Compound & Symmetry & Case & Functional & Result & measured \\
\hline
TiHf2NbO8 & Cmm2 & +1.5% shear strain between [001] and [100] & DFT (LDA) & average nearest-neighbor distance 1.993 angstrom; shortest Nb–X distance (X in the first shell) 1.970 angstrom; maximum first-shell bond length around niobium 2.026 angstrom & - \\
Hf2Nb2CN3 & Pm & under biaxial strain of +0.75% in the (001) plane & DFT-r2SCAN & a-axis lattice constant 5.551 angstrom; b lattice parameter 3.192 angstrom; lattice parameter c 5.535 angstrom; density 10.78 g/cm³; average nearest-neighbor distance 2.206 angstrom; shortest N–X distance (X in the first shell) 2.212 angstrom & - \\
MnP-type nickel monosilicide & Pnma & under biaxial strain of +2% in the (001) plane & PET-MAD-S 1.6 (machine-learned potential) & strain energy per atom 6.764 meV/atom; average of the two in-plane principal stresses (tension taken as positive) 4.434 GPa & - \\
cubic perovskite lanthanum aluminum oxide & - & +2.25% biaxial strain parallel to (001), zero out-of-plane strain & DFT (LDA) & strain energy per atom 16.05 meV/atom; average of the two in-plane principal stresses (tension taken as positive) 10.56 GPa & - \\
Cs2PtBr3F3 & Fmm2 & - & DFT-PBEsol & softest optical mode frequency at q = 0 (negative if unstable) -35.57 cm-1; average ε_∞ 3.118; long-wavelength index of refraction (isotropic average) 1.766 & - \\
FeCr2O5 & Amm2 & - & DFT-r2SCAN & largest local spin magnetic moment μ_spin 4.130 Bohr magnetons & - \\
Cr3Mn3Ni16Si7 & P1 & - & DFT-PBE & computed E_g sampled on the k-grid (possibly larger than the full-zone gap, set to 0 when less than 0.1 eV) 0.00 eV & - \\
rubidium hexafluoroantimonate & R-3 & with the lattice vectors of RbAsF6 & DFT-PBEsol & static dielectric constant 5.2 & - \\
InCrO3 & Pna2_1 & under biaxial strain of +2.4% in the (100) plane & r2SCAN+rVV10 & largest local spin magnetic moment μ_spin 2.895 Bohr magnetons & unstrained InCrO3 (Pnma): ordered moment = 2.5 μB (for Cr, 1.5 K, neutron powder diffraction) \\
zinc blende gallium(III) nitride & F-43m & with the lattice vectors of AlN & GW (G0W0 from PBE) & computed E_g^dir 3.590 eV & unstrained GaN (zincblende, F-43m): band gap = 3.3 eV (0 K) \\
Li4Cd2SnGeS8 & Pm & at 2 gigapascals & DFT-PBE & computed E_g^dir 2.281 eV & - \\
CuPt-ordered GaAlAs2 & R3m & at 0.5 GPa & DFT-PBE & computed bandgap 0.72 eV & - \\